DFT results

compound	space group	case	theory	remark	result	expt.
Fe13Ge3	Pm-3m	+3% uniaxial strain along [111]	PET-OMat-S (machine-learned potential)	-	E_strain 7.585 meV atom⁻¹; σ_uniaxial (tensile > 0) 6.518 GPa	-
trigonal Co2MgF6	P-31m	-	HSE06	-	largest local magnetic moment (spin contribution) 2.768 μB	-
BaPbHgO2Cl2	Cm	-	r²SCAN	-	bulk modulus B 36 GPa	-
tetragonal Cd4PbTe5	I4/mmm	-	PBEsol	doubtful	density of states N(E) averaged over approximately EF ± 0.2 eV 0.412 states/eV per atom	-
Y4SnBiS2	P2/m	-	r²SCAN+SOC	-	density of states N(E) averaged over approximately EF ± 0.2 eV 0.326 states/eV per atom	-
InScSe2	P4/mmm	-	LDA	-	atomic volume 22.1 Å3/atom	-
CaPd3Si2	P6/mmm	-	r²SCAN	-	bulk modulus B 131 GPa	-
SnHfTeS3	-	free-standing 2D crystal	PBEsol	-	density of states N(E) averaged over approximately EF ± 0.2 eV 0.163 states/eV per atom	-
trigonal MoTaSi3C5	P3m1	-	WC	doubtful: it includes the strain energy of another functional's geometry	formation energy 0.02 eV per atom	-
tetragonal SrRuO3 (SRO)	I4/mcm	pressure: 4.5 GPa	HSE06	-	net magnetization 0.40 μ_B/atom	SrRuO3 (orthorhombic distorted perovskite (GdFeO3 type), Pnma) at ambient pressure: saturation moment per atom = 0.28 μB (high-field magnetization)
rhombohedral CrRbSe2	R-3m	-	PBEsol+SOC	-	largest local magnetic moment (spin contribution) 2.997 μB; max. abs. orbital moment on a single atom 0.002 μB	-
tetragonal Ag2EuSi2	I4/mmm	-0.8% biaxial strain parallel to (110)	r²SCAN	-	calculated VBM–CBM gap 0.00 eV	-